crystal; symmetry; case; theory; remark; result; measured
orthorhombic TlNbB2O6; Pna2_1; -; DD-r²SCANH with spin-orbit coupling; -; DD-r²SCANH Eg(min. direct) − Eg(fundamental) 0.06 eV; -
stannite CuZn2GaS4; -; -; r²SCAN+rVV10; -; "shear elastic modulus 37 GPa; Young modulus 97 GPa"; -
orthorhombic Cs2FeO4 (cesium ferrate); Pnma; -; r2SCAN; -; heat of formation -1.6 eV atom⁻¹; -
cubic Cd3BeS4; P-43m; start: r²SCAN; G₀W₀@r²SCAN; -; "lowest direct Eg^QP (G0W0 from r2SCAN) 3.14 eV; ΔEg (direct minus fundamental, G0W0 from r²SCAN) 0.00 eV"; -
B2 AgCd; -; -; r2SCAN; -; "shear elastic modulus 20 GPa; Young modulus 55 GPa"; -
rhombohedral CdAl4As4Se; R3m; -; the study of doping limits (r²SCAN+rVV10, against HSE06's band edges); -; "upper limit of the Fermi level under n-type doping, measured down from the CBM 0.492 eV; VBM-referenced Fermi energy at the hole-doping limit 0.51 eV"; -
monoclinic LiCoPO4 (lithium cobalt phosphate); Cc; V_O^{×}; r²SCAN+U; -; change in total supercell magnetisation on introducing a vacancy 0.00 μ_B; -
orthorhombic Tl3WO7; Cmcm; -; r2SCAN; -; heat of formation -1.3 eV atom⁻¹; -
triclinic La12Sn5Se28; P1; -; HSE06; -; theoretical VBM–CBM gap 1.5 eV; -
triclinic Ba7VW8O32; P1; -; B3LYP; -; theoretical VBM–CBM gap 3.6 eV; -
orthorhombic Zn2PN3; Cmc2_1; -; HSE06; -; theoretical VBM–CBM gap 4.2 eV; band gap 3.8 eV (powder, 295 K, diffuse reflectance)
tetragonal MgHg2CdS4; I-42m; -; r²SCAN+rVV10; -; "ρ 5.62 g/cm3; formation energy with respect to competing phases 42 meV/atom; atomization energy per atom 2.82 eV atom⁻¹"; -
orthorhombic Sc2GaAs; Cmcm; -; r2SCAN; -; B0 84 GPa; -
Lu3In; P63/mmc; -; r2SCAN; -; lowest E_f (antisite pair) 0.97 eV; -
monoclinic GdCu2O4; C2/c; (111)-oriented surface; r2SCAN; on (111), next to Cu and O; "activation barrier Ea for H2(ads) dissociation calculated with the r2SCAN functional 0.44 eV; dissociative chemisorption energy of H2 with fragments on neighbouring sites at the r²SCAN level -0.89 eV; DFT-r2SCAN transition-state energy for bond cleavage in H2 -0.29 eV"; -
orthorhombic Cu2GeS3 (copper germanium sulfide); Imm2; -; r2SCAN; -; volume 18 Å3/atom; -